Calculated properties

Q: What does LDA give for NiPS3 (C2/m) (-0.75% biaxial strain in the (001) plane)?
A: The largest spin moment on one atom is 1.024 μB.
In the lab, unstrained NiPS3 (C2/m) shows an ordered moment of 1.05 μB (for Ni, by neutron diffraction).

Q: What does PBE+U give for SrTa2V2O11 (R-3m)?
A: The largest spin moment on one atom is 0.000 μB.

Task: estimate the WC result for ilmenite-type MnGeO3 (R-3).
Answer: largest spin moment on one atom 4.289 μB
In the lab, it shows an ordered moment of 4.6 μB (for Mn, 4.2 K, time-of-flight neutron powder diffraction).

Q: What does LDA+U give for Li$_2$FeO$_3$ (Cmc2$_1$) (+1% biaxial strain in the (100) plane)?
A: The largest spin moment on one atom is 3.338 μB.

Task: estimate the PBEsol result for paraelectric hexagonal YMnO$_3$.
Answer: largest spin moment on one atom 3.653 μB
Measurements on YMnO3 (hexagonal, P63cm) find an ordered moment of 2.9 μB (for Mn, 30 K, neutron powder diffraction).

Task: estimate the PBE result for CeAgCuGe$_2$ (I$\bar{4}$m2).
Answer: largest spin moment on one atom 0.656 μB

Task: estimate the PBEsol result for CuAlCr4S8 (F-43m).
Answer: largest spin moment on one atom 2.678 μB
As measured, it has an ordered moment of 2.2 μB (for Cr, 2 K, powder neutron diffraction).

Task: estimate the r2SCAN result for Li$_{14}$Fe$_2$O$_9$ (P1).
Answer: largest spin moment on one atom 3.450 μB